{"formula": "Mo2TiVO8", "sg": "Cmmm", "xc": "r²SCAN", "remark": "not the ground state", "net moment [μB/atom]": 0.25}
{"formula": "Ni-Co-Ga compound Ni3Co3Ga2", "sg": "Pmmm", "xc": "r²SCAN", "net moment [μB/atom]": 0.67}
{"formula": "MnB2 (manganese diboride)", "sg": "P6/mmm", "xc": "WC", "net moment [μB/atom]": 0.00, "expt.": "saturation moment per atom 0.0633 μB (AlB2 type)"}
{"formula": "Mn-Ni-Zn compound MnNiZn6", "sg": "Fm-3m", "xc": "WC", "remark": "not the ground state", "net moment [μB/atom]": 0.26}
{"formula": "UCo2Ge2", "sg": "I4/mmm", "xc": "HSE", "net moment [μB/atom]": 0.82}
{"formula": "iron cobalt ruthenium germanide (FeCoRuGe)", "sg": "P3m1", "case": "ordered, space group P3m1, 33% unlike pairs", "xc": "HSE", "net moment [μB/atom]": 1.26, "expt.": "FeCoRuGe (F-43m): saturation moment per atom 1.25 μB (5 K, isothermal magnetisation)"}
{"formula": "Fe-Ni-Ag compound FeNiAg2", "sg": "P4mm", "case": "cell parameters taken from FeNiCu2", "xc": "PBEsol+SOC", "net moment [μB/atom]": 0.70}
{"formula": "Ir-Co-Ni compound Ir2Co7Ni", "sg": "P3m1", "case": "P = 10 GPa", "xc": "GGA-PBEsol", "net moment [μB/atom]": 1.17}
{"formula": "FeBr3", "sg": "R-3", "xc": "r2SCAN+rVV10", "net moment [μB/atom]": 0.00}
{"formula": "molybdenum zirconium vanadium selenide (MoZrV2Se8)", "sg": "P2/m", "case": "P = 1 GPa", "xc": "r2SCAN+D3(BJ)", "net moment [μB/atom]": 0.29}
{"formula": "manganese chromium boride (MnCrB4)", "sg": "P6/mmm", "xc": "HSEsol", "net moment [μB/atom]": 0.87}
{"formula": "calcium chromium fluoride (CaCrF6)", "sg": "Fm-3m", "case": "cell parameters taken from CaTiF6", "xc": "OFR2", "net moment [μB/atom]": 0.25}
{"formula": "Mn-Fe compound MnFe3", "sg": "P6_3/mmc", "xc": "r²SCAN", "net moment [μB/atom]": 3.06}
{"formula": "manganese iron silicide (MnFe2Si)", "sg": "Fm-3m", "case": "+1.5% isotropic strain within the (001) plane", "xc": "GGA-PBEsol", "net moment [μB/atom]": 0.75, "expt.": "unstrained MnFe2Si (Fm-3m): saturation moment per atom 0.4625 μB (2 K, spontaneous magnetization)"}
{"formula": "Mn2CoS2O4", "sg": "Cm", "case": "-1.6% uniaxial strain along [010]", "xc": "rVV10", "net moment [μB/atom]": 0.58}
{"formula": "scandium cobalt chromium oxide (Sc2CoCrO6)", "sg": "R-3", "xc": "PBEsol+U+SOC", "net moment [μB/atom]": 0.30}
{"formula": "FeAs (iron monoarsenide)", "sg": "I4_1md", "xc": "HSE", "net moment [μB/atom]": 1.46}
{"formula": "nickel iron oxide (NiFe3O6)", "sg": "Cmmm", "case": "uniaxial strain ∥ [001]: -4.5%", "xc": "PBEsol+SOC", "net moment [μB/atom]": 0.40}
{"formula": "UGe2", "sg": "Cmmm", "xc": "LDA", "net moment [μB/atom]": 0.46, "expt.": "saturation moment per atom 0.467 μB (low temperature)"}
{"formula": "Rh-Ni-Pt compound Rh4NiPt5", "sg": "P3m1", "case": "cell parameters taken from Rh4NiCu5", "xc": "r2SCAN+rVV10", "remark": "doubtful", "net moment [μB/atom]": 0.38}
{"formula": "Cr2Ga2SeS5", "sg": "Cm", "case": "ferromagnetic configuration", "xc": "HSEsol", "net moment [μB/atom]": 0.60}
{"formula": "IrNiAg3Ru2", "sg": "Cm", "xc": "GGA-PBEsol", "net moment [μB/atom]": 0.17}
{"formula": "Co-Nb compound CoNb", "sg": "Pm-3m", "case": "cell parameters taken from CoV", "xc": "MS1", "net moment [μB/atom]": 0.88}
{"formula": "manganese nickel molybdenum oxide (Mn2NiMoO6)", "sg": "R3", "xc": "GGA-PBEsol", "remark": "doubtful", "net moment [μB/atom]": 0.72}
{"formula": "Ta-Mn-Pd compound TaMnPd6", "sg": "P4/mmm", "xc": "OFR2", "net moment [μB/atom]": 0.57}
{"formula": "Ni-Au compound NiAu", "sg": "Pm-3m", "case": "cell parameters taken from PdAu", "xc": "TPSS", "remark": "doubtful", "net moment [μB/atom]": 0.19}
{"formula": "TiVPtTe6", "sg": "Cm", "xc": "MS-B86bl", "net moment [μB/atom]": 0.21}
{"formula": "Fe-Co-Pt-Ni compound Fe3Co3Pt2Ni2", "sg": "Pm", "xc": "GGA-PBEsol", "net moment [μB/atom]": 1.55}
{"formula": "praseodymium scandium antimonide (PrScSb)", "sg": "I4/mmm", "xc": "r2SCAN+SOC", "net moment [μB/atom]": 1.33}
{"formula": "PuSi2 (plutonium disilicide)", "sg": "Cmmm", "xc": "GGA-PBEsol", "net moment [μB/atom]": 0.00}
{"formula": "vanadium telluride (V5Te4)", "sg": "I4/m", "xc": "r²SCAN", "remark": "doubtful: the cells may be in different spin or electronic states, so their differences needn't come from the stated change", "net moment [μB/atom]": 0.11}
{"formula": "Ce-Pd-Cu-Ga compound Ce2Pd4CuGa3", "sg": "P-4m2", "xc": "PBEsol+SOC", "net moment [μB/atom]": 0.13}